formula	space group	system	observed	theory	remark	computed band gap [eV]
Mo₂SSe₃	Pmn2₁	2D sheet, 1-layer	-	DFT-LDA	-	1.52
(11-20)-oriented HgCdSSe surface	R3m	t_film = 8.4 Å	-	HSE06 hybrid DFT	-	1.93
GaAgK₂F₆	Fm-3m	-	-	PBE0@PBE	-	5.01
SiC (carborundum)	P6₃/mmc	(11-20) face, t_film = 8.6 Å	bulk SiC (hexagonal, P63mc): band gap 3.26 eV	revPBE	-	0.00
TaPO5	C2/m	-	-	HSE06 hybrid DFT	-	5.69
SnGeSi₂O₈	P1	-	-	mBJ	-	5.23
β-InSe	P63/mmc	sheet, 3 layers	InSe (P63/mmc): band gap 1.34 eV (as the energy of the lowest free exciton, at 17 K, by optical absorption, on a single crystal)	HSE06 hybrid DFT	-	1.58
(11-20)-oriented SnPbSeTe surface	R3m	t_film = 8.9 Å	-	HSE06@PBE	-	1.25
MgSiAs2	-	(11-20) film, about 10 Å thick (on the ordered crystal's own axes), with Sb for the outermost As	-	DFT (PBE)	-	0.32
wurtzite aluminium antimonide	P6₃mc	-	AlSb (F-43m): band gap 1.65 eV (300 K)	DFT-LDA	-	0.92
Cd₂ZnMg₂O₅	Cm	-	-	DFT (PBEsol)	-	0.82
GaSc₂N₃	Immm	-	-	r²SCAN+D3(BJ)	-	1.24
Sc₉GaY₂N₁₂	C2/m	-	-	DFT-LDA	doubtful: the gap is so narrow that the bands may be crossed or inverted	0.09
InNi₂Sc₂	P4/mbm	-	-	DFT (PBEsol)	-	0.00
C (carbon)	Fmmm	2D sheet, 1-layer	C (graphene, P6/mmm): band gap 0.0 eV (monolayer)	HSE06 hybrid DFT	-	0.00
Cs3Sn2PbI9	P-3m1	-	-	DFT (PBEsol)	-	0.44
(0001)-oriented α-quartz silicon(IV) oxide surface	P3₂21	t_film = 5.5 Å	bulk SiO2 (quartz, P3121): band gap 9.0 eV (approximate)	DFT (PBEsol)	-	3.54
cubic boron nitride	-	-	band gap 6.4 eV (cubic)	GW (G0W0 from PBE)	-	5.99
GaAl₂Tl₃Zn₃O₁₂	Cm	-	-	WC	-	0.63
ZnCd₂Te₃	P3m1	-	-	GLLB-SC	-	1.17
Ti₂CaSrO₆	I-42m	-	-	HSE06 hybrid DFT	-	3.75
BaNCSCl	P21/m	(010) surface, 4.6 Å film	-	HSE06@PBE	-	5.37
1T-HfS2	P-3m1	-	band gap 2.01 eV (CdI2-type layered hexagonal, single crystal, 300 K, optical absorption)	r²SCAN+D3(BJ)	-	1.36
(0 0 1)-oriented MnP-type nickel monosilicide surface	-	t_film = 11.0 Å	bulk NiSi (Pnma): band gap 0 eV (a metal, no gap)	RPBE	-	0.00
GaAlNP	P3m1	-	-	r²SCANh	-	0.00
GeSi₅	P3m1	-	-	HSE06@PBE	-	1.11
Ta (elemental tantalum)	Im-3m	(1 1 0) face, t_film = 21.1 Å	bulk Ta (Im-3m): band gap 0 eV (a metal, no gap)	DFT (PBEsol)	-	0.00
MgO (magnesium monoxide)	P4₂/mnm	-	MgO (Fm-3m): band gap 7.7 eV (approximate)	HSE06@PBE	-	4.93
ZnO	F-43m	(110) surface, 9.7 Å film	bulk ZnO (zinc blende, F-43m): band gap 3.27 eV	HSE06@PBE	-	2.80
(11-20)-oriented Ni₂AsI surface	P-6m2	t_film = 5.6 Å	-	DFT (PBE)	-	0.00
fluorite CdF2	Fm-3m	-	band gap 8.0 eV (approximate)	HSE06@PBE	-	5.10
zinc blende boron monophosphide	-	-	band gap 2.0 eV (adamantine, 300 K)	DFT (PBE)	-	1.24